First-principles data

compound, symmetry, functional, cell volume per atom [Å³ per atom], observed
B2 Bi1 O6 Sc1, R-3, r²SCAN, 11.4, -
Ni3IrAs4Se4, P1, r²SCAN, 17.2, -
Er8Os5Ag3 intermetallic, Pm-3m, r²SCAN, 20.0, -
trigonal barium disilicide, -, r²SCAN, 25.5, volume 25.20 Å³/atom (diffraction)
Ba1 S4 Sb4 Sc7, Pmmm, GGA-PBEsol, 22.2, -
actinium selenide (Ac2Se3), I-42d, HSE, 30.9, -
NaPd7 intermetallic, P63/mmc, r²SCAN, 15.2, -
Al1 Bi7 O28 Si8, C2, B3LYP, 13.6, -
cadmium zinc aluminum selenide (Cd3Zn7Al4Se15), P1, r²SCANh, 24.7, -
sodium yttrium telluride (NaYTe2), R-3m, r²SCAN+rVV10, 31.3, -
Li4Cd2Si2TeSe7, Pm, HSE06+D3, 23.3, -
tantalum tungsten antimonide (TaWSb), P4/nmm, r²SCAN, 20.6, -